DFT results

| compound | symmetry | expt. | theory | bulk modulus B0 [GPa] |
|---|---|---|---|---|
| MgCdZn2Te4 | I-4 | - | r²SCAN | 44 |
| zincblende MnTe | - | MnTe (F-43m): bulk modulus = 37 GPa (film, from Brillouin-scattering elastic constants) | r2SCAN+rVV10 | 42 |
| CdGaSbS | R3m | - | r2SCAN+rVV10 | 58 |
| Ba2CuO2Cl | R-3m | - | r2SCAN+rVV10 | 50 |
| TlBiS2 | R-3m | bulk modulus = 37.6 GPa | r²SCAN | 46 |
| Ti5B6 | Cmmm | - | r²SCAN | 226 |
| Sc2Ni3Ge4 | Cmce | - | r²SCAN | 136 |
| Pt5Cu4 | P-3m1 | - | r²SCAN | 224 |
| SrIr2Al3 | P6/mmm | - | r²SCAN | 118 |
| ZrNiBi | F-43m | - | r²SCAN | 115 |
| Mn5Al | Cmmm | - | r²SCAN | 74 |
| monoclinic Cr3Te4 | - | bulk modulus = 43 GPa (powder, synchrotron XRD in diamond anvil cell to 30 GPa) | r²SCAN | 53 |
| Na2La2PtO6 | C2 | - | r²SCAN | 120 |
| MnAlGe | Fdd2 | - | r²SCAN | 82 |
| α-iodic acid (HIO3) | - | - | r²SCAN | 22 |
| NaSrP3O9 | P-1 | - | r2SCAN+rVV10 | 58 |